Relaxed structures from a DFT study of Rh on Al's site in Al2O3 (R-3c)

They can include metastable forms and reference structures, such as a clean host or a free molecule. Learned potentials proposed many of the starting structures, and made any amorphous part.

A periodic cell (Al31O48Rh), relaxed in DD-RSH-CAM with forces of up to 0.26 eV/Å left:
80
Lattice="-4.7595 -8.2436 0 -9.5189 0 0 -4.7595 -2.7479 -8.6638" pbc="T T T"
Al -14.276 -8.245 -8.426
Al -9.523 -8.229 -8.436
Al -11.881 -4.125 -8.435
Al -7.147 -4.136 -8.435
O -13.373 -9.612 -7.584
O -8.537 -9.533 -7.619
O -11.168 -8.36 -7.581
O -15.911 -8.341 -7.584
O -13.544 -6.778 -7.584
O -8.787 -6.747 -7.586
O -10.965 -5.503 -7.587
O -6.209 -5.495 -7.581
O -13.503 -4.327 -7.618
O -8.797 -4.238 -7.586
O -11.172 -2.632 -7.581
O -6.51 -2.629 -7.619
Al -11.892 -6.873 -6.743
Al -7.137 -6.866 -6.743
Al -9.52 -2.752 -6.743
Rh -4.753 -2.749 -6.668
Al -16.638 -9.599 -6.276
Al -11.923 -9.613 -6.276
Al -14.268 -5.523 -6.275
Al -9.517 -5.497 -6.264
O -14.998 -9.732 -5.416
O -10.29 -9.697 -5.365
O -12.629 -8.128 -5.416
O -7.864 -8.131 -5.416
O -15.202 -6.877 -5.415
O -10.442 -6.868 -5.416
O -12.622 -5.614 -5.415
O -7.867 -5.615 -5.416
O -5.494 -4.068 -5.365
O -10.241 -4.013 -5.417
O -8.063 -2.75 -5.415
O -12.767 -2.728 -5.364
Al -14.276 -8.245 -4.571
Al -9.509 -8.221 -4.562
Al -11.878 -4.143 -4.561
Al -7.163 -4.13 -4.561
Al -11.9 -6.876 -4.095
Al -7.131 -6.871 -4.095
Al -9.52 -2.744 -4.096
Al -4.757 -2.749 -4.041
O -6.211 -8.244 -3.251
O -13.548 -6.984 -3.25
O -8.789 -6.981 -3.256
O -11.167 -5.383 -3.256
O -8.595 -4.124 -3.256
O -8.79 -1.259 -3.251
O -10.973 -8.242 -3.244
O -6.412 -5.385 -3.244
O -3.828 -4.122 -3.242
O -11.164 -2.862 -3.243
O -6.41 -2.867 -3.242
O -4.032 -1.257 -3.242
Al -9.517 -5.497 -2.41
Al -4.752 -5.501 -2.407
Al -7.143 -1.378 -2.408
Al -2.376 -1.369 -2.407
Al -14.276 -8.245 -1.92
Al -9.523 -8.245 -1.925
Al -11.893 -4.119 -1.925
Al -7.135 -4.129 -1.926
O -12.624 -8.363 -1.084
O -7.875 -8.36 -1.102
O -10.246 -6.756 -1.09
O -5.483 -6.758 -1.085
O -12.815 -5.488 -1.101
O -8.063 -5.501 -1.09
O -10.24 -4.238 -1.09
O -5.483 -4.237 -1.085
O -7.859 -2.646 -1.102
O -3.107 -2.635 -1.085
O -10.444 -1.374 -1.084
O -5.682 -1.379 -1.085
Al -11.897 -6.864 -0.254
Al -7.143 -6.876 -0.254
Al -9.509 -2.753 -0.254
Al -4.757 -2.75 -0.238

A periodic cell (Al31O48Rh, charge -1, net moment 1 μB), relaxed in DD-RSH-CAM:
80
Lattice="-4.7595 -8.2436 0 -9.5189 0 0 -4.7595 -2.7479 -8.6638" pbc="T T T"
Al -14.29 -8.235 -8.424
Al -9.525 -8.241 -8.435
Al -11.88 -4.13 -8.44
Al -7.165 -4.128 -8.437
O -13.477 -4.38 -7.652
O -6.678 -2.608 -7.668
O -13.427 -9.58 -7.581
O -8.5 -9.499 -7.646
O -11.173 -8.357 -7.589
O -15.907 -8.334 -7.585
O -13.546 -6.789 -7.585
O -8.788 -6.747 -7.59
O -10.968 -5.514 -7.592
O -6.216 -5.493 -7.586
O -8.822 -4.245 -7.591
O -11.176 -2.641 -7.576
Al -11.899 -6.881 -6.746
Al -7.133 -6.874 -6.747
Rh -4.748 -2.761 -6.723
Al -9.52 -2.74 -6.744
Al -16.667 -9.633 -6.252
Al -11.9 -9.634 -6.296
Al -14.264 -5.5 -6.28
Al -9.517 -5.497 -6.269
O -14.99 -9.734 -5.411
O -10.295 -9.677 -5.358
O -12.625 -8.132 -5.419
O -7.865 -8.126 -5.418
O -15.198 -6.878 -5.419
O -10.441 -6.866 -5.42
O -12.615 -5.614 -5.414
O -7.865 -5.615 -5.422
O -10.229 -4.019 -5.409
O -8.064 -2.752 -5.414
O -5.491 -4.098 -5.344
O -12.659 -2.697 -5.22
Al -14.273 -8.248 -4.582
Al -9.515 -8.23 -4.571
Al -7.143 -4.129 -4.57
Al -11.861 -4.14 -4.545
Al -11.901 -6.877 -4.104
Al -7.133 -6.874 -4.104
Al -4.723 -2.752 -4.116
Al -9.512 -2.745 -4.095
O -6.21 -8.248 -3.258
O -13.548 -6.986 -3.254
O -8.795 -6.975 -3.27
O -11.159 -5.388 -3.258
O -8.587 -4.132 -3.261
O -6.397 -2.873 -3.256
O -8.785 -1.258 -3.253
O -10.983 -8.236 -3.24
O -6.413 -5.399 -3.237
O -3.82 -4.127 -3.231
O -11.121 -2.87 -3.187
O -4.046 -1.251 -3.242
Al -9.514 -5.5 -2.41
Al -4.746 -5.499 -2.41
Al -7.138 -1.391 -2.418
Al -2.386 -1.369 -2.415
Al -14.277 -8.246 -1.918
Al -9.537 -8.25 -1.944
Al -11.892 -4.112 -1.924
Al -7.129 -4.135 -1.942
O -12.624 -8.366 -1.086
O -7.901 -8.36 -1.147
O -10.255 -6.758 -1.1
O -5.488 -6.761 -1.087
O -12.811 -5.484 -1.116
O -8.069 -5.502 -1.1
O -10.239 -4.242 -1.084
O -5.484 -4.242 -1.087
O -7.858 -2.659 -1.128
O -3.115 -2.634 -1.081
O -10.449 -1.365 -1.079
O -5.689 -1.384 -1.089
Al -7.177 -6.889 -0.264
Al -9.504 -2.751 -0.256
Al -11.899 -6.855 -0.245
Al -4.764 -2.755 -0.239
